Simulation summary

With revPBE, we obtain for Al₃Cu₂Ni (No. 164) a density of states within about 0.2 eV of the Fermi level of 0.204 states/eV per atom.
With HSE06+D3(BJ)-ATM, we obtain for In3GaSeS3 (Pm) a calculated band gap of 1.50 eV.
Calculations on ordered Hf₀.₇₅Ti₀.₂₅S₂ (No. 164) with rev-vdW-DF2 yield an energy of mixing from HfS2 and TiS2 in the P-3m1 structure of 9.265 meV/atom.
Calculations on a sheet of SnHgSe2 (Cm) (2 layers) with PBE+D3(BJ) yield a mean distance to the nearest neighbour of 2.643 Å, a height between the outermost atoms of 8.118 Å and a mean spacing of the layers of 4.738 Å.
With PBEsol, we obtain for a neutral Hf antisite on the Zr site (HfZr) in ordered Hf₀.₅Zr₀.₅C (No. 166) (supercell size: 28 atoms) a density of states within about 0.4 eV of the Fermi level of 0.158 states/eV per atom.
Calculations on GeHfO₈SiSn (No. 119) with PBEsol yield an elastic constant C33 of 438.6 GPa, an elastic constant C44 of 82.77 GPa, a highest zone-centre vibration of the computed cell of 968.5 cm⁻¹, an energy of mixing from HfSnSi2O8 and HfSnGe2O8 in the I-4m2 structure of 2.402 meV/atom, a Poisson's ratio (Hill average) of 0.314 and a longitudinal speed of sound in a polycrystal of 7.107 km/s.
Calculations on AgSe₂Te (No. 139) with r2SCAN yield a density of states within about 0.4 eV of the Fermi level of 0.435 states/eV per atom.
Calculations on a neutral C vacancy defect (VC) (site 3 of 3) in ordered Na₀.₅Li₀.₅C (No. 5) (supercell size: 24 atoms) with RPBE yield a net spin moment of the cell of 2 μB and a largest spin moment on one atom of 1.552 μB.
With PBE, we obtain for Pb substituting for Li (next to 2 Br and 4 Cl) in Li2ClBr (P4/mmm) (1 in 16) a substitution energy of 3.70 eV.
Calculations on Ni₅Pd (No. 12) with PBEsol yield a volume of 11.2 Å³/atom.
Calculations on D022 NbPd₃ with PBE yield a lattice constant a of 3.932 Å, a lattice constant c of 8.082 Å, a density of 10.96 g/cm³, a mean distance to the nearest neighbour of 2.780 Å and a shortest distance between two atoms of 2.780 Å. Experiment gives it a = 3.87, c = 7.96 Å (diffraction).
With PBE, we obtain for AlMg₂NbO₆ (No. 146) a bulk modulus of 161 GPa.